Calculated properties

Task: estimate the HSE06@PBE result for the (110) surface of Sn2S3Se (space group Imm2) (15.7 Å film).
Answer: conduction band minimum below the vacuum level 5.07 eV

Q: What does GGA-PBEsol give for the (110) facet of GeSiC2 (space group I-42d) (11.1 Å film, hydrogen-capped)?
A: The conduction band minimum below the vacuum level is 2.84 eV.

Q: What does GGA-PBEsol give for the (110) facet of rock-salt MgO (16.4 Å film)?
A: The conduction band minimum below the vacuum level is 2.48 eV.
When MgO (Fm-3m) is measured, the electron affinity is 1 eV.

Task: estimate the GGA-PBE result for the (110) facet of chalcopyrite AlCuS2 (space group I-42d) (7.5 Å film).
Answer: conduction band minimum below the vacuum level 3.73 eV

Q: What does PBE+D3 give for the (11-20) facet of GaInSb2 (space group P3m1) (6.7 Å film)?
A: The conduction band minimum below the vacuum level is 4.31 eV.

Task: estimate the LDA result for the (001) surface of NaScSi2O6 (space group C2/c) (10.3 Å film).
Answer: conduction band minimum below the vacuum level 3.78 eV

Task: estimate the GGA-PBE result for a freestanding sheet of As2S3.
Answer: conduction band minimum below the vacuum level 3.74 eV

Q: What does r²SCAN give for the (110) facet of zinc-blende ZnS (space group F-43m) (9.5 Å film)?
A: The conduction band minimum below the vacuum level is 3.34 eV.
Experimentally, the (110) surface of ZnS (F-43m) has an electron affinity of 3.8 eV ((110) face, photoemission ionisation energy minus band gap).

Q: What does HSE give for the (11-20) surface of Hg3SSeTe (space group P3m1) (6.7 Å film)?
A: The conduction band minimum below the vacuum level is 4.41 eV.

Task: estimate the GGA-PBE result for the (110) facet of SnSiO4 (space group I41/amd) (4.6 Å film).
Answer: conduction band minimum below the vacuum level 6.09 eV

Q: What does MS2 give for a (110) film of GaAs (about 8 Å thick, with P for the outermost As)?
A: The conduction band minimum below the vacuum level is 4.14 eV.

Q: What does HSE06@PBE give for the (001) facet of pyrite-type PtP2 (space group Pa-3) (11.4 Å film) (remark: doubtful: the step to a band edge, which was taken from another method's bands, may not hold here)?
A: The conduction band minimum below the vacuum level is 5.24 eV.

Task: estimate the GGA-PBEsol result for the (001) facet of NaCl-type CsI (7.6 Å film).
Answer: conduction band minimum below the vacuum level 1.47 eV
In experiments on CsI (Pm-3m), the electron affinity is 0.1 eV.

Task: estimate the LDA result for a freestanding sheet of SnZrS4 (space group P2/m) (2 layers).
Answer: conduction band minimum below the vacuum level 6.66 eV

Q: What does LDA give for a (100)-cut slab of In3ScTe4 (about 8 Å thick, with Se for the outermost Te)?
A: The conduction band minimum below the vacuum level is 4.89 eV.

Task: estimate the HSE06@PBE result for a freestanding sheet of Bi2Te3 (space group R-3m) (1 layer).
Answer: conduction band minimum below the vacuum level 4.12 eV
In the lab, Bi2Te3 (R-3m) shows an electron affinity of 5.2 eV.

Task: estimate the HSE06@PBE result for a sheet of ZrSn2S6.
Answer: conduction band minimum below the vacuum level 5.54 eV

Q: What does HSE06@PBE give for the (110) facet of Li3Sb (space group Fm-3m) (11.5 Å film)?
A: The conduction band minimum below the vacuum level is 2.87 eV.
When Li3Sb (hexagonal, P63/mmc) is measured, the electron affinity is 2.9 eV (n-type photocathode).

Task: estimate the PBE+D3 result for a sheet of In2SeS (space group P63mc) (2 layers) (remark: doubtful).
Answer: conduction band minimum below the vacuum level 4.89 eV

Task: estimate the PBE0@PBE result for a freestanding sheet of HfSSe (space group R3m) (4 layers) (remark: doubtful).
Answer: conduction band minimum below the vacuum level 5.56 eV

Task: estimate the HSE06@PBE result for a freestanding sheet of 2H-MoTe2 (2 layers).
Answer: conduction band minimum below the vacuum level 3.54 eV
In the lab, MoTe2 (P63/mmc) shows an electron affinity of 4.14 eV (film, 5.6 nm, UPS valence edge combined with the Tauc gap).

Q: What does vdW-DF-cx give for a freestanding sheet of GeAsSe?
A: The conduction band minimum below the vacuum level is 3.65 eV.

Task: estimate the GGA-PBE result for the (10-10) facet of Cd2MgSe3 (space group P63mc) (7.5 Å film).
Answer: conduction band minimum below the vacuum level 4.21 eV

Task: estimate the LAK result for the (001) facet of Li4NF (space group I41/a) (4.9 Å film).
Answer: conduction band minimum below the vacuum level 1.82 eV

Q: What does LDA give for the (110) facet of Ga2Cs2Br3Cl3 (space group Fmm2) (15.0 Å film)?
A: The conduction band minimum below the vacuum level is 4.64 eV.

Q: What does PBE+D3(BJ) give for the (100) facet of LaKC2O6 (space group Pmn21) (7.7 Å film)?
A: The conduction band minimum below the vacuum level is 2.37 eV.

Q: What does HSE give for O substituting for N (next to 2 B) in a sheet of AlBN2 (1 in 16)?
A: The conduction band minimum below the vacuum level is 2.07 eV.

Q: What does rev-vdW-DF2 give for a sheet of α-GeSe (space group Pnma) (2 layers)?
A: The conduction band minimum below the vacuum level is 3.70 eV.
As measured, GeSe (Pnma) has an electron affinity of 4.27 eV (ionisation energy less the band gap).

Q: What does r²SCAN give for a freestanding sheet of TlI (space group Cmcm) (1 layer)?
A: The conduction band minimum below the vacuum level is 2.17 eV.
In experiments on TlI (Cmcm), the electron affinity is 3 eV (p-type).

Q: What does GGA-PBEsol give for a (110) film of AlN (about 11 Å thick)?
A: The conduction band minimum below the vacuum level is 3.06 eV.

Task: estimate the PBE+D3 result for a freestanding sheet of Sb2S3 (space group R-3m) (1 layer).
Answer: conduction band minimum below the vacuum level 5.19 eV

Task: estimate the GGA-PBE result for the (10-10) surface of wurtzite InN (space group P63mc) (12.3 Å film).
Answer: conduction band minimum below the vacuum level 4.95 eV
Experimentally, InN (P63mc) has an electron affinity of 5.8 eV (approximate value).